{"compound": "CdTe", "space_group": "P-3m1", "method": "r²SCAN+rVV10", "net magnetic moment μ [μ_B/atom]": 0.00}
{"compound": "Mn2Co4RhGa8", "space_group": "P4/mmm", "method": "r2SCAN", "net magnetic moment μ [μ_B/atom]": 0.27}
{"compound": "Hf2Ga2N", "space_group": "P63/mmc", "method": "r2SCAN", "net magnetic moment μ [μ_B/atom]": 0.00}
{"compound": "Nb2V5Cu3", "space_group": "Pmm2", "method": "r2SCAN", "net magnetic moment μ [μ_B/atom]": 0.02}
{"compound": "YSi2N3", "space_group": "C2/m", "method": "r2SCAN", "net magnetic moment μ [μ_B/atom]": 0.00}
{"compound": "GaMoTe2", "space_group": "F-43m", "method": "r²SCAN+rVV10", "net magnetic moment μ [μ_B/atom]": 0.00}
{"compound": "ZnIn2SnSb4", "space_group": "Pc", "method": "r²SCAN+rVV10", "net magnetic moment μ [μ_B/atom]": 0.00}
{"compound": "La2CuSiN4", "space_group": "P-1", "method": "r2SCAN", "net magnetic moment μ [μ_B/atom]": 0.00}
{"compound": "BiOsO4", "space_group": "C2/c", "method": "r2SCAN", "net magnetic moment μ [μ_B/atom]": 0.00}
{"compound": "Li2IrTeSe5", "space_group": "P21/m", "method": "r²SCAN+rVV10", "net magnetic moment μ [μ_B/atom]": 0.00}
{"compound": "MnNiAl2", "space_group": "P4/mmm", "method": "r2SCAN", "net magnetic moment μ [μ_B/atom]": 0.72, "measured": "Ni0.5Mn0.5Al (alloy, Pm-3m): saturation moment per atom 0.385 μB (4 K, vibrating sample magnetometry)"}
{"compound": "Y2TaO5", "space_group": "Pnma", "method": "r2SCAN", "net magnetic moment μ [μ_B/atom]": 0.00}
{"compound": "MnAlF7", "space_group": "C2221", "method": "r²SCAN+U", "remark": "the magnetic order is undecided", "net magnetic moment μ [μ_B/atom]": 0.33}
{"compound": "Li2Zn3P2H2", "space_group": "P42/nmc", "method": "r2SCAN", "net magnetic moment μ [μ_B/atom]": 0.00}
{"compound": "CuGe2O5", "space_group": "Pmma", "method": "r²SCAN+rVV10", "net magnetic moment μ [μ_B/atom]": 0.00}
{"compound": "SrNbWTe5", "space_group": "P4/nbm", "method": "r2SCAN", "remark": "the magnetic order is undecided", "net magnetic moment μ [μ_B/atom]": 0.02}